Calculated properties

Q: What does r²SCAN+U give for B1 Co3 O5 (space group Pbam)?
A: The cell volume per atom is 9.2 Å3/atom.
When it is measured, the volume is 9.47 Å³/atom (diffraction).

Q: What does r2SCAN give for Co2PdGa3 (space group P4/mmm)?
A: The per-atom electron population of the occupied Ga(4p) states is 2.3 and the centroid of the occupied Ga 4p PDOS (E_F = 0) is -4.56 eV.

Q: What does r2SCAN give for C2 Ga1 Sb1 V4 (space group P-6m2)?
A: The real part of the relative permittivity at 633 nm is 2.3 and the imaginary part of the relative permittivity at 633 nm is 21.

Q: What does r²SCAN shifted to the HSE06 gap give for CeYAsO2 (space group I4mm)?
A: The calculated absorption edge offset above E_g is 0.01 eV, the energy at which direct absorption first reaches 10 per micrometre is 0.75 eV, the absorption coefficient at 589 nm from direct transitions is 49 per μm and the ideal solar conversion efficiency of a 0.5 micron thick PV cell without phonon-assisted absorption is 18.2 %.

Task: estimate the r2SCAN result for Au1 Sb1 (space group Cm).
Answer: real part of the relative permittivity at 633 nm -34 and imaginary part of the relative permittivity at 633 nm 27

Q: What does r2SCAN give for Ga2 Ni4 Zn3 (space group C2/m)?
A: The plasma frequency is 5.99 eV, the RMS Fermi velocity is 6.91 ×10⁵ m/s, the product of resistivity and mean free path is 10.5 ×10⁻¹⁶ Ω m², the minimum plasma frequency is 4.73 eV, the maximum plasma frequency is 7.29 eV and the ρλ along the most favorable axis is 7.29 ×10⁻¹⁶ Ω m².

Q: What does r2SCAN give for Al1 Pt2 Ti1 (space group C2/m)?
A: The ⟨V_Bader⟩(Pt) is 22.5 Å^3, the ⟨V_Bader⟩(Ti) is 9.6 Å^3 and the ⟨V_Bader⟩(Al) is 5.3 Å^3.

Q: What does r2SCAN give for Ru7 W1 (space group P-6m2)?
A: The per-atom electron population of the occupied W(5d) states is 4.8, the centroid of the occupied W 5d PDOS (E_F = 0) is -3.04 eV, the per-atom electron population of the occupied Ru(4d) states is 7.2 and the centroid of the occupied Ru 4d PDOS (E_F = 0) is -3.05 eV.

Task: estimate the r2SCAN result for LaZn11Al (space group C2/m).
Answer: worst-axis ρ_0λ 18.8 ×10⁻¹⁶ Ω m²

Task: estimate the r2SCAN result for Ba1 Co1 S2 (space group P-1).
Answer: pressure coefficient of the band gap dE_g/dP -75.9 meV/GPa, calculated hydrostatic deformation potential of the gap (dE_g/dlnV) 4.04 eV, calculated direct band gap deformation potential ∂E_g,dir/∂ln V 3.65 eV, fractional change in magnetic moment per fractional change in volume 0.49 and bulk modulus under hydrostatic loading 53.2 GPa

Task: estimate the r2SCAN result for Li1 S2 Y1 (space group R-3m).
Answer: hole eff. mass (ab plane) 2.3 mₑ and c-axis hole mass m_h,c 0.45 mₑ

Q: What does r2SCAN give for Cs1 O4 Rb1 Tc1 (space group P21/m)?
A: The distance between the nearest technetium and oxygen atoms is 1.76 Å, the distance between the nearest rubidium and oxygen atoms is 2.84 Å and the distance between the nearest cesium and oxygen atoms is 3.13 Å.